Calculated properties

* Co₂Ni₂Cu, (001)-oriented film, ≈12-Å-thick layer, indices in the ordered crystal's lattice basis: PBE WF 4.48 eV
* Zn₂InAl₃O₈ (No. 8), neutral Al vacancy (V_Al) (site 2 of 3), 28-atom supercell, referenced to the pure elements: PBEsol (remark: doubtful: it includes the strain energy of another functional's geometry) ΔEf 11.19 eV
* LaSi₂TaO₈ (No. 119), (100) surface, 3.4 Å thick film: r2SCAN electron affinity 4.72 eV
* TaNbC₂ (No. 12), (010) surface, 6.3 Å thick film: PBEsol mean NN distance 2.117 Å, film thickness (nucleus to nucleus) 4.705 Å, shortest interatomic distance 2.063 Å
* FeCl₂ (No. 166), two-dimensional (2D) nanosheet, 4L: LDA (VWN) density of states within about 0.2 eV of the Fermi energy 0.829 states/eV per atom, near-EF spin polarization -100 %, largest on-site spin moment 3.491 μB
* HfZr₂TiO₈ (No. 82): LDA volume 10.6 Å^3/atom
* In₄AlGaP₄As₂ (No. 8): revPBE+D3(BJ) hole effective mass mh* harmonically averaged over directions 0.139 mₑ
* RbNaF₂ (No. 123): PBEsol highest Γ-point phonon frequency of the simulation cell 276.4 cm⁻¹
* alpha-Si3N4 (P31c), Sb substituting for Si (site 2 of 2), 1 in 12: HSE06@PBE calculated largest spacing between adjacent energy levels near the Fermi level 2.018 eV, calculated HOMO-LUMO energy gap ΔEHL 1.121 eV, total spin moment per cell 1 μB, largest on-site spin moment 0.201 μB; vs measured: undoped Si3N4 (P31c): optical gap 5.6 eV (powder, diffuse reflectance edge)
* CsBi₂ (No. 227), Mg substitutional on Bi (Mg_Bi), on 1 of 16 sublattice sites: PET-MAD-S 1.6 (machine-learned potential) energy of substitution 0.03 eV
* 1T-HfS2 (P-3m1), sheet, 1 layer: r2SCAN+rVV10 enthalpy of formation -1.82 eV per atom
* Rb₂PtCl₄ (No. 123), Au substitutional on Pt (Au_Pt), on 1 of 4 sublattice sites: PBEsol energy of substitution 0.68 eV